DFT results

Calculations on CaCu3Si4O12 [Im-3] with r2SCAN yield a hole conductivity effective mass (directional harmonic mean) of 3.917 m0, a Hill-averaged shear modulus G_H of 186.1 GPa, an E_Hill of 456.0 GPa, an elastic tensor component C11 of 503.5 GPa, an elastic tensor component C12 of 163.2 GPa and an elastic tensor component C44 of 197.6 GPa.
With r2SCAN, we obtain for the (100) surface of La2Pd2In [P4/mbm] (7.8 Å film) (remark: doubtful) a N(E) within ~0.2 eV of E_F of 0.671 states/eV per atom.
With optPBE-vdW, we obtain for the (010) surface of Rb2ZrCl4Br2 [C2/m] (14.5 Å film) (remark: doubtful: it includes the strain energy of another functional's geometry) a surface formation energy of 0.2 J m-2.
With r2SCAN, we obtain for a (110)-oriented slab of InY₂Zn (thickness ≈ 10 Å, Al substituted for the outermost In) an E_vac − E_F of 3.6 eV.
With r2SCAN, we obtain for a Ni atom occupying an Al lattice site in Cr3Si-type triniobium aluminide (on 1 of 8 sublattice sites) an a-axis lattice constant of 5.169 Å, a mean dopant–neighbour distance over the 12 closest atoms of 2.867 Å and a ΔV_atom/V_atom of -0.812 %.
Calculations on a (001)-oriented slab of AgMnSnTe₃ (thickness ≈ 9 Å, indices referred to the ordered cell, S substituted for the outermost Te) with HSE06 yield an E_vac − E_F of 5.1 eV.
Calculations on a neutral vacancy on the Sn sublattice (site 8 of 8) in ordered Sn₀.₅Si₀.₁₂₅Ge₀.₃₇₅ [Pm] (pure-element reservoirs, 32-atom supercell) with r2SCAN (remark: doubtful: a label or description may not fit the structure that was computed) yield a ΔE_f of 1.0 eV.
In experiments on CsVO3 (Pbcm), the volume is 19.11 Å³/atom (diffraction). With PET-OMat-S+D3(BJ) (machine-learned potential), we obtain for caesium metavanadate [Pbcm] a volume per atom of 20 Å³/atom.
Calculations on a neutral F interstitial in AgF₄Rh [P2₁/c] (pure-element reservoirs, 24-atom supercell) with WC (remark: doubtful: it includes the strain energy of another functional's geometry) yield a ΔE_f of -0.3 eV.
Calculations on a (100) slab of cadmium metastannate [Pnma] (5.6 Å thin film) with HSE06 yield a surface formation energy of 1.1 J m-2.
With r2SCAN, we obtain for a (010) slab of sodium nickelate [P2₁/c] (4.5 Å thin film) a valence band maximum below the vacuum level of 4.2 eV.
Calculations on a (10-10) slab of Au₂GaMg [P6₃/mmc] (11.4 Å thin film) with vdW-DF-cx yield a N(E) within ~0.2 eV of E_F of 0.341 states/eV per atom.
Calculations on the (110) surface of Fe2Al [I4/mmm] (10.1 Å film) with r2SCAN yield an E_vac − E_F of 4.7 eV.
With HSE06, we obtain for a (110) slab of HfP₂Sc [I4₁/amd] (7.4 Å thin film) a N(E) within ~0.2 eV of E_F of 0.381 states/eV per atom.
With r2SCAN+rVV10, we obtain for a Fe atom occupying a Cu lattice site in CuSbTe [Pnma] (on 1 of 8 sublattice sites) (remark: doubtful: the moment doesn't fit the electron count, so bands are partly filled on this k-mesh) a net μ_spin per cell of 2.783 μB and a max. atomic spin moment m_s of 2.834 μB.
Calculations on AlMgZr [P-62m] with LDA yield a N(E) within ~0.4 eV of E_F of 0.596 states/eV per atom.
Calculations on the (10-10) surface of 4H-SiC [P63mc] (5.3 Å film, hydrogen-capped) with r2SCAN yield a valence band maximum below the vacuum level of 5.3 eV.
Calculations on InKSe [Cmcm] with r2SCAN (remark: doubtful: the gap is so narrow that the bands may be inverted) yield a hole conductivity effective mass (directional harmonic mean) of 0.065 m0.
With r2SCAN, we obtain for the (10-10) surface of CoAg2Cu3 [P-3m1] (6.9 Å film) a magnetic moment of 0.3 μB per atom.
Calculations on a neutral O interstitial in caesium auride oxide [P6₃/mmc] (supercell of 30 atoms) with TM yield a theoretical largest eigenvalue gap in the neighborhood of the Fermi level of 1.222 eV and a theoretical energy of the lowest unoccupied state relative to the highest occupied state of 1.222 eV.
With MACE-MPA-0 (machine-learned potential), we obtain for neutral antisite I on the Te sublattice (site 3 of 7) in As₅ITe₇ [P1] (pure-element reservoirs, 26-atom supercell) (remark: doubtful: it includes the strain energy of another functional's geometry) a ΔE_f of 0.1 eV.
Calculations on P substituting for N in Ti7GaN2 [Fm-3m] (1 in 8) with PBEsol yield a substitution energy of 3.9 eV.
With r2SCAN+rVV10, we obtain for Nb6Co2BiSb [Pm] a volume per atom of 18 Å³/atom.
Calculations on K4AuCuAsP [Cm] with PBEsol yield a volume per atom of 27 Å³/atom.